{"formula": "Ag5TlIn7", "sg": "Imm2", "xc": "r²SCAN", "atomic volume [Å³/atom]": 22.4}
{"formula": "V3MoO6", "sg": "R32", "xc": "HSE", "computed direct gap E_g^dir [eV]": 0.80}
{"formula": "AlSb3O6", "sg": "Cmc21", "xc": "r²SCAN", "density [g/cm³]": 5.14, "energy above the lowest-energy combination of other phases [meV/atom]": 175, "energy of cohesion [eV per atom]": 4.54}
{"formula": "Ba7ScTa16O48", "sg": "Cm", "xc": "B3LYP", "enthalpy of formation [eV per atom]": -3.28}
{"formula": "Sc3Si5", "sg": "P-62m", "xc": "r²SCAN+rVV10", "bulk modulus K [GPa]": 104}
{"formula": "LaMg5Pd2", "sg": "Immm", "xc": "MS2", "atomic volume [Å³/atom]": 21.8}
{"formula": "Mg3Al2Se6", "sg": "R3", "xc": "HSE", "computed direct gap E_g^dir [eV]": 3.19, "computed band gap with SOC [eV]": 3.12}
{"formula": "Al2MoO6", "sg": "P4_2/mnm", "case": "neutral molybdenum vacancy", "xc": "r²SCAN", "M_tot(with vacancy) − M_tot(pristine) [μ_B]": 2}
{"formula": "Ga2Te3", "sg": "Cc", "xc": "DD-r²SCANH with spin-orbit coupling", "computed band-gap energy [eV]": 1.24, "expt.": "Ga2Te3 (sphalerite type, F-43m): band gap 1.1 eV"}
{"formula": "LaAlGe", "sg": "I4_1md", "xc": "r²SCAN+rVV10", "bulk modulus K [GPa]": 78}
{"formula": "Al4SiC4", "sg": "P63mc", "xc": "r²SCAN", "computed direct gap E_g^dir [eV]": 1.68, "expt.": "smallest direct gap 3.2 eV (hexagonal wurtzite-type Al4SiC4, phase modulated spectroscopic ellipsometry)"}
{"formula": "Ra3Ta4O12", "sg": "Im-3m", "xc": "r²SCAN", "enthalpy of formation [eV per atom]": -3.10}
{"formula": "RhTa11N12", "sg": "C2", "case": "(001) surface", "xc": "r²SCAN", "specific surface energy [J m⁻²]": 2.65}
{"formula": "LaPd2Ga3", "sg": "P6/mmm", "case": "neutral palladium vacancy, Pd-rich conditions", "xc": "r²SCAN", "formation energy E_f [eV]": 1.41}
{"formula": "K3SbS3", "sg": "P2_13", "xc": "r²SCAN+rVV10", "bulk modulus K [GPa]": 19}
{"formula": "KNaO", "sg": "P4/nmm", "xc": "HSE", "computed band-gap energy [eV]": 3.84}
{"formula": "cuprite (Cu2O)", "xc": "r²SCAN", "high-frequency dielectric constant ε_∞ (r2SCAN)": 8.11, "expt.": "electronic permittivity 6.46"}
{"formula": "tetragonal SiS2", "case": "(110) facet", "xc": "r²SCAN+rVV10", "remark": "about 0.6 eV less on a face of like energy", "electron affinity at the semilocal level [eV]": 4.21, "ionization potential (semilocal DFT) [eV]": 7.53}
{"formula": "Sr3Bi4", "sg": "Cmcm", "case": "(113) facet", "xc": "r²SCAN", "electron work function [eV]": 3.69}
{"formula": "diopside (CaMgSi2O6)", "sg": "C2/c", "xc": "G0W0 from r²SCAN", "computed electronic energy gap E_g in the G0W0 approximation [eV]": 8.54}
{"formula": "CaMo5O8", "sg": "P2_1/c", "case": "(011) facet", "xc": "the study of adsorption in HSE06 (starting from r²SCAN's structures)", "adsorption energy E_ads of H at the HSE06 level [eV]": -0.65}
{"formula": "LaMg3", "sg": "Fm-3m", "xc": "r²SCAN", "atomic volume [Å³/atom]": 26.3, "expt.": "volume 26.29 Å³/atom (diffraction)"}
{"formula": "CaPb2O3", "sg": "Pnma", "case": "(102) facet", "xc": "r²SCAN", "specific surface energy [J m⁻²]": 0.40}
{"formula": "NdGaTe2", "sg": "Cmcm", "xc": "r²SCAN+rVV10", "density [g/cm³]": 6.16, "energy above the lowest-energy combination of other phases [meV/atom]": 37, "DOS at the Fermi level [per eV per atom]": 0.10}